{"compound": "LuRu2Si2", "space_group": "I4/mmm", "method": "SevenNet-0 (machine-learned potential)", "remark": "without LO-TO splitting", "highest optical phonon frequency at Γ [cm^-1]": 394}
{"compound": "NiSi2", "space_group": "Fm-3m", "method": "PBEsol", "remark": "without LO-TO splitting", "highest optical phonon frequency at Γ [cm^-1]": 330}
{"compound": "PbCl2", "system": "two-dimensional structure, in-plane ε_xx = ε_yy = +4.5%", "method": "PET-OMat-S (machine-learned potential)", "remark": "without LO-TO splitting", "highest optical phonon frequency at Γ [cm^-1]": 151}
{"compound": "Ba2H3NO6", "space_group": "P-62m", "method": "PBE", "remark": "without LO-TO splitting", "highest optical phonon frequency at Γ [cm^-1]": 3693}
{"compound": "HfSi5N8", "space_group": "Pm", "method": "PET-MAD-S 1.6 (machine-learned potential)", "remark": "without LO-TO splitting", "highest optical phonon frequency at Γ [cm^-1]": 1119}
{"compound": "Mg2Cu3Au", "space_group": "R-3m", "method": "SevenNet-0 (machine-learned potential)", "remark": "without LO-TO splitting", "highest optical phonon frequency at Γ [cm^-1]": 296}
{"compound": "BaSrZr2O6", "space_group": "Pmm2", "method": "MACE-MPA-0 (machine-learned potential)", "remark": "without LO-TO splitting", "highest optical phonon frequency at Γ [cm^-1]": 746}
{"compound": "wurtzite BP", "space_group": "P63mc", "system": "-3% uniaxial strain along [11-20]", "observed": "unstrained BP (zinc blende, F-43m): highest zone-centre phonon 794 cm⁻¹ (300 K, Raman scattering)", "method": "MACE-MPA-0 (machine-learned potential)", "remark": "without LO-TO splitting", "highest optical phonon frequency at Γ [cm^-1]": 519}
{"compound": "WC-type MoP", "system": "-1.2% biaxial strain parallel to (0001)", "observed": "unstrained MoP (P-6m2): highest zone-centre phonon 409 cm⁻¹ (single crystal, Raman at room temperature)", "method": "PBEsol", "remark": "without LO-TO splitting", "highest optical phonon frequency at Γ [cm^-1]": 423}
{"compound": "Bi2S3", "system": "sheet", "method": "LDA", "remark": "without LO-TO splitting", "highest optical phonon frequency at Γ [cm^-1]": 273}
{"compound": "CdI2", "system": "two-dimensional structure", "method": "PBEsol", "remark": "without LO-TO splitting", "highest optical phonon frequency at Γ [cm^-1]": 148}
{"compound": "Mn6InGeC2", "space_group": "P4/mmm", "method": "MACE-MPA-0 (machine-learned potential)", "remark": "without LO-TO splitting", "highest optical phonon frequency at Γ [cm^-1]": 587}